Within DFT (PBEsol), CsRb₂KH₄ in P4/mmm, No. 123 is found to have a mean atomic volume of 27 Å³/atom.
Mg4Ga2AsPN8 in Pm was studied in r2SCAN+D4+SOC, where its mean atomic volume equals 11 Å³/atom.
Within vdW-DF3-opt2, Mg₂Ge in P4/nmm, No. 129 is found to have a mean atomic volume of 20 Å³/atom.
PtRuAl₂ in Fm-3m, No. 225 was studied in GAM, where its mean atomic volume equals 14 Å³/atom.
NaLiZrSe3 in C2/m (-1.6% biaxial strain in the (001) plane) was studied in PET-MAD-S 1.6 (machine-learned potential), where its mean atomic volume equals 22 Å³/atom.
Sr₂Ca₄TeSeS₄ in C2, No. 5 was studied in DFT (r2SCAN), where its mean atomic volume equals 27 Å³/atom.
Hg₃Be₂Se₅ in R3m, No. 160 was studied in DFT (r2SCAN), where its mean atomic volume equals 24 Å³/atom.
ordered Ge₀.₂₅Si₀.₇₅ in Cc, No. 9 (uniaxial [100] strain of -1.5%) was studied in DFT (r2SCAN), where its mean atomic volume equals 19 Å³/atom.
Within DFT (PBEsol), AgSnI₃ in P1, No. 1 (remark: doubtful) is found to have a mean atomic volume of 36 Å³/atom.
Within MACE-MPA-0 (machine-learned potential), DyRuSi3 in I4mm is found to have a mean atomic volume of 17 Å³/atom.
Within PET-OMat-S (machine-learned potential), Ta₂Si₃C₄Ge in I-4m2, No. 119 (-4.5% (110) biaxial strain) is found to have a mean atomic volume of 13 Å³/atom.
Within DFT (r2SCAN), ZnS in P6₃mc, No. 186 (at 10 GPa) is found to have a mean atomic volume of 18 Å³/atom. When ZnS (16-layer polytype, P63mc) at ambient pressure is measured, the volume is 19.78 Å³/atom (diffraction).
Sr₂CaAl in P4mm, No. 99 was studied in DFT (PBEsol), where its mean atomic volume equals 38 Å³/atom.
Within r2SCAN+D3(BJ)-ATM, wurtzite BeO is found to have a mean atomic volume of 7 Å³/atom. Measurements on it find a volume of 6.90 Å³/atom (diffraction).
CaAg2SiS3Se in P1 was studied in PET-OMAD-S (machine-learned potential), where its mean atomic volume equals 21 Å³/atom.
Ga₃AlAs₃P in R3m, No. 160 was studied in DFT (r2SCAN), where its mean atomic volume equals 22 Å³/atom.